Calculated properties

GeO2 [P42/mnm], temperature: 300 by Boltzmann equation in PET-MAD, on a structure that the potential relaxed and DFT didn't => directionally averaged lattice contribution to the thermal conductivity at 300 K (MLFF + BTE) 44.15 W/(m K), κ$_{ph}$ at 300 K along the most thermally conductive direction, from the BTE using a machine learning potential (MLP) 58.33 W/(m K), LTC in the most thermally resistive direction at 300 K from the phonon Boltzmann equation with MLIP force constants 37.07 W/(m K), highest-to-lowest directional ratio of lattice thermal conductivity κ$_{l}$ at 300 K obtained by solving the BTE with a machine learning potential (MLP) 1.57, MLIP-BTE average κ$_{lat}$ at 300 K with no isotope scattering 46.58 W/(m K), average phonon broadening relative to mode frequency at 300 K from the BTE with a machine-learning force field 0.87 %; vs experiment: GeO2 (P42/mnm): thermal conductivity 52.9 W/(m K) (film, 1100 nm, along c, 300 K, time-domain thermoreflectance)